First-principles data

CrFeCoSi (F-43m)
functional: LDA
net magnetization: 0.7 Bohr magnetons per atom
experimental value: CrFeCoSi (alloy, Fm-3m): saturation moment per atom = 0.705 μB (saturation magnetization)

trigonal Sn₂BO₃Br (P321), at the lattice parameters of Pb₂BO₃Br
functional: TPSS
theoretical band-gap energy: 2.8 eV

trigonal GaAlBAs₃ (P3m1)
functional: r²SCAN
m_e*: 0.12 m_0

Pb2GeSe2Te (P3m1)
functional: CAM-B3LYP
remark: doubtful: it relaxed to a cell whose proportions differ from the given one's by over 8%
theoretical minimum direct band gap: 3.572 eV

trigonal SnSeTe (P3̄m1), at the lattice parameters of TiSeTe
functional: rVV10
min. optical phonon freq. at Γ (imag. as negative): 34.84 cm⁻¹

Cd2Be3STe4 (R3m)
functional: r2SCAN+rVV10
theoretical minimum direct band gap: 0.918 eV

Pb3ZnSe4 (Amm2)
functional: r²SCAN
remark: without LO-TO splitting
top zone-centre optical mode: 173 cm⁻¹

trigonal Mg₂Cd₂SSe₃ (P3m1)
functional: HISS
theoretical band-gap energy: 2.7 eV

rhombohedral CsClI₆ (R3̄m)
functional: GGA-PBEsol
direction-averaged hole mass m_h (harmonic mean): 1.306 m_0
Voigt–Reuss–Hill shear modulus: 4.04 GPa
VRH Young's modulus: 10.68 GPa
VRH Poisson's ratio: 0.321
longitudinal sound velocity v_l (polycrystalline): 1.873 km s⁻¹

orthorhombic PbLaNaSeTe₂ (Cmcm)
functional: HSE06
min. optical phonon freq. at Γ (imag. as negative): -46.29 cm⁻¹

cubic Li₂MgZn (Fm3̄m)
functional: HSE12s
elastic modulus C44: 33.30 GPa
VRH Poisson's ratio: 0.258

tetragonal CaRhCoP₂ (I4̄m2), under +1.5% shear between [110] and [001]
functional: GGA-PBEsol
theoretical band-gap energy: 0.0 eV

orthorhombic SrSnO₃ (Imma), under +4.5% shear between [001] and [100]
functional: GGA-PBEsol
min. optical phonon freq. at Γ (imag. as negative): 69.03 cm⁻¹
ε_∞ (isotropic average): 4.482
mean long-wavelength refractive index: 2.117

trigonal Sc₂Au₃Zn (P3̄m1)
functional: r²SCAN
c-axis resistivity–mean free path product: 9.809 10⁻¹⁶ Ω m²

tetragonal Ti₂Pt₂SnSi (P4̄m2)
functional: PET-OMAD-S (machine-learned potential)
transverse sound velocity v_t of the polycrystalline aggregate: 2.574 km s⁻¹
Θ_D (elastic): 327.4 K

Sn2GeSi2 (R-3m)
functional: LDA
DOS near E_F (about ±0.2 eV): 0.138 states/eV per atom

tetragonal Ba₂HfS₂Se₂ (I4/mmm)
functional: rVV10+SOC
Θ_D (elastic): 246.4 K

monoclinic Ca₃Nb₂O₈ (C2/m)
functional: r2SCAN+D3(BJ)-ATM
ε_∞ (isotropic average): 3.310
mean long-wavelength refractive index: 1.819

monoclinic Ra₃Sr₃SO₅ (Cm)
functional: GGA-PBEsol
ε_∞ (isotropic average): 4.420
mean long-wavelength refractive index: 2.102

rhombohedral Sc₄Zn₃Si (R3̄m)
functional: r²SCAN
ρ_ab (phonon-limited, 300 K): 34.89 μΩ cm
300 K lattice-scattering resistivity along c: 37.39 μΩ cm
electron-phonon interaction constant lambda: 0.231
electron mean free path at 300 K: 5.812 nm

tetragonal Zr₄Ta₄AgAu₃ (I4mm)
functional: GGA-PBEsol
mean atomic volume: 19 Å³/atom

orthorhombic Sr₂CdPSb (Cmc2₁)
functional: PET-OMat-S (machine-learned potential)
remark: without LO-TO splitting
top zone-centre optical mode: 222 cm⁻¹

rhombohedral Sr₂CuZn (R3m)
functional: rVV10+SOC
DOS near E_F (about ±0.2 eV): 0.672 states/eV per atom

rhombohedral NiAl₄ (R3̄m)
functional: HISS
min. optical phonon freq. at Γ (imag. as negative): 103.6 cm⁻¹

monoclinic Ga₂AsP (Cm)
functional: LDA
remark: doubtful: it includes the strain energy of another functional's geometry
GaAs–GaP mixing energy (P63mc endmembers as reference): 7.850 meV atom⁻¹

bct Si (I4/mmm), -0.75% uniaxial strain along [001]
functional: SCC-DFTB (tight binding)
mean atomic volume: 22 Å³/atom
experimental value: unstrained Si (Fd-3m): volume = 20.02 Å³/atom (298 K, diffraction)

Cd2AuZn3 (R-3m)
functional: r²SCAN
ρ_ab (phonon-limited, 300 K): 16.54 μΩ cm
300 K lattice-scattering resistivity along c: 20.98 μΩ cm
electron-phonon interaction constant lambda: 0.688
electron mean free path at 300 K: 8.502 nm

PdSnSeS2 (C2/m)
functional: r2SCAN+rVV10
ΔE_f: -0.5 eV atom⁻¹

tetragonal Rh₅Cd (P4/mmm), uniaxial [110] strain of +1.2%
functional: r²SCAN
min. optical phonon freq. at Γ (imag. as negative): 79.68 cm⁻¹

trigonal KNaTiF₆ (P312), under biaxial strain of +3% in the (101̄0) plane, other dimensions fixed
functional: evGW0@r2SCAN
theoretical minimum direct band gap: 11.11 eV

orthorhombic BaYPd₂Al₄ (Amm2)
functional: HSE06
ΔE_f: -0.7 eV atom⁻¹

orthorhombic In₄GaSb₅ (Imm2)
functional: PBEsol+D3(BJ)
remark: doubtful: it includes the strain energy of another functional's geometry
ΔE_f: 0.0 eV atom⁻¹